First-principles data

Q: What does MEAM (force field) give for FeAl [Pm-3m] (+2.4% isotropic strain within the (001) plane)?
A: The V/N is 12.7 A^3/atom.
In the lab, unstrained FeAl (Pm-3m) shows a volume of 12.32 Å³/atom (diffraction).

Q: What does DFT-PBE give for NbMoN2 [P3m1] (at 4 GPa)?
A: The V/N is 12.5 A^3/atom.

Q: What does DFT-PBEsol give for CoIr2Si6 [P-3m1]?
A: The V/N is 14.3 A^3/atom.

Task: estimate the PET-OMat-S (machine-learned potential) result for Ag2Li2Ta3NbO12 [R3] (+1.6% biaxial strain in the (0001) plane).
Answer: V/N 12.2 A^3/atom

Task: estimate the PET-OMat-S (machine-learned potential) result for YNi2B2C [I4/mmm] (-1% isotropic strain within the (001) plane).
Answer: V/N 10.7 A^3/atom

Q: What does GFN1-xTB (tight binding) give for ZrTi3O8 [P1] (remark: doubtful: it relaxed to a cell whose proportions differ from the given one's by over 8%)?
A: The V/N is 11.3 A^3/atom.

Q: What does MACE-MPA-0+D3(BJ) (machine-learned potential) give for ScInYN3 [P-3m1] (+1.5% isotropic strain within the (0001) plane)?
A: The V/N is 13.1 A^3/atom.

Task: estimate the DFT-PBE result for Ag2TaNbO6 [R3] (+2% isotropic strain within the (11-20) plane).
Answer: V/N 12.8 A^3/atom

Q: What does DFT-PBE give for Be5ZnO6 [Cm] (+2% isotropic strain within the (001) plane)?
A: The V/N is 8.1 A^3/atom.

Q: What does optB88-vdW give for MoSeTe [P-6m2]?
A: The V/N is 24.2 A^3/atom.

Q: What does DFT (LDA) give for TiSiC2 [P3m1] (-1% biaxial strain in the (0001) plane)?
A: The V/N is 11.2 A^3/atom.

Task: estimate the MACE-MPA-0 (machine-learned potential) result for InCrO3 [R3c].
Answer: V/N 11.5 A^3/atom